Calculated properties

Ba4FeNbO8 [P21/c]; r²SCAN+U; elastic shear modulus: 37 GPa; Young's modulus (Y): 95 GPa
InGaTe2 [I4/mcm]; DFT-LDA; elastic shear modulus: 20 GPa; Young's modulus (Y): 50 GPa
Fe5Co2Al7 [C2/m]; r2SCAN meta-GGA; elastic shear modulus: 100 GPa; Young's modulus (Y): 245 GPa
InBiSe2 [R-3m]; r²SCAN+rVV10; elastic shear modulus: 23 GPa; Young's modulus (Y): 59 GPa
CaMnZnP2 [P2/m]; r2SCAN meta-GGA; elastic shear modulus: 49 GPa; Young's modulus (Y): 120 GPa
Na2Sr2Nb6W3Te3O36 [P-3m1]; r2SCAN meta-GGA; elastic shear modulus: 87 GPa; Young's modulus (Y): 196 GPa
RuCrNdSrO6 [P2_1]; r2SCAN meta-GGA; elastic shear modulus: 77 GPa; Young's modulus (Y): 202 GPa
V3AlS6 [P-1]; r2SCAN meta-GGA; elastic shear modulus: 48 GPa; Young's modulus (Y): 120 GPa
germanium(IV) oxide [I4_1/amd]; r2SCAN meta-GGA; elastic shear modulus: 100 GPa; Young's modulus (Y): 257 GPa [observed: GeO2 (amorphous, glass): Young's modulus = 43.3 GPa; GeO2 (tetragonal, P42/mnm): shear modulus = 150 GPa]
VTiHf2As2 [P-4m2]; r2SCAN meta-GGA; elastic shear modulus: 67 GPa; Young's modulus (Y): 176 GPa
B2 CoTi [Pm-3m]; r2SCAN meta-GGA; elastic shear modulus: 90 GPa; Young's modulus (Y): 227 GPa [observed: shear modulus = 54 GPa, Young's modulus = 143 GPa]
Bi2ZrY2Se [P6_3/mmc]; r2SCAN meta-GGA; elastic shear modulus: 43 GPa; Young's modulus (Y): 108 GPa
Al2Si2O7 [P-1]; r2SCAN meta-GGA; elastic shear modulus: 169 GPa; Young's modulus (Y): 418 GPa
CoRhZn2 [I4/mmm]; r2SCAN meta-GGA; elastic shear modulus: 60 GPa; Young's modulus (Y): 160 GPa
Al3PdFe2 [Pmmm]; r2SCAN meta-GGA; elastic shear modulus: 79 GPa; Young's modulus (Y): 201 GPa
Ag4TeO5 [I4/m]; r2SCAN meta-GGA; elastic shear modulus: 33 GPa; Young's modulus (Y): 90 GPa
V2GaO4 [I4_1/amd]; r²SCAN+U; elastic shear modulus: 76 GPa; Young's modulus (Y): 204 GPa
NiZnO2 [C2/m]; r²SCAN+U; elastic shear modulus: 86 GPa; Young's modulus (Y): 227 GPa
Sn4Rh3RuFe3Ti4 [P-43m]; r2SCAN meta-GGA; elastic shear modulus: 63 GPa; Young's modulus (Y): 168 GPa
Ti3W6Co [P4/mmm]; r2SCAN meta-GGA; elastic shear modulus: 107 GPa; Young's modulus (Y): 278 GPa
Mo2Nb2Ba3O12 [Ama2]; GGA-PBEsol; elastic shear modulus: 113 GPa; Young's modulus (Y): 285 GPa
Cu4MnTiO6 [Cm]; r²SCAN+U; elastic shear modulus: 36 GPa; Young's modulus (Y): 98 GPa
Ni2TcB2 [C2/m]; r2SCAN meta-GGA; elastic shear modulus: 103 GPa; Young's modulus (Y): 275 GPa
CoCu4Li3Na3F21 [P1]; r²SCAN+U; elastic shear modulus: 29 GPa; Young's modulus (Y): 74 GPa
AlGa3Sc2FeCu5O13 [P3m1]; r²SCAN+U; elastic shear modulus: 55 GPa; Young's modulus (Y): 148 GPa
Mo3O8 [P2_1/c]; r²SCAN+U; elastic shear modulus: 14 GPa; Young's modulus (Y): 35 GPa
beryllium aluminium oxide [Fd-3m]; r2SCAN meta-GGA; elastic shear modulus: 168 GPa; Young's modulus (Y): 405 GPa [observed: BeAl2O4 (chrysoberyl, Pnma): Young's modulus = 470 GPa (single crystal, approximate value); BeAl2O4 (olivine, Pnma): shear modulus = 158.58 GPa (298 K, Hill average from single-crystal constants, ultrasonic pulse)]
PdFe5 [P-3m1]; r2SCAN meta-GGA; elastic shear modulus: 72 GPa; Young's modulus (Y): 191 GPa
Fe2Cu2Ca2Sr2O9 [P4/mmm]; r²SCAN+U; elastic shear modulus: 62 GPa; Young's modulus (Y): 162 GPa
Fe3H [I4/mmm]; r2SCAN meta-GGA; elastic shear modulus: 73 GPa; Young's modulus (Y): 193 GPa
InRhCoTi [F-43m]; r2SCAN meta-GGA; elastic shear modulus: 72 GPa; Young's modulus (Y): 189 GPa
Be2CaAs2 [P-3m1]; r2SCAN meta-GGA; elastic shear modulus: 55 GPa; Young's modulus (Y): 132 GPa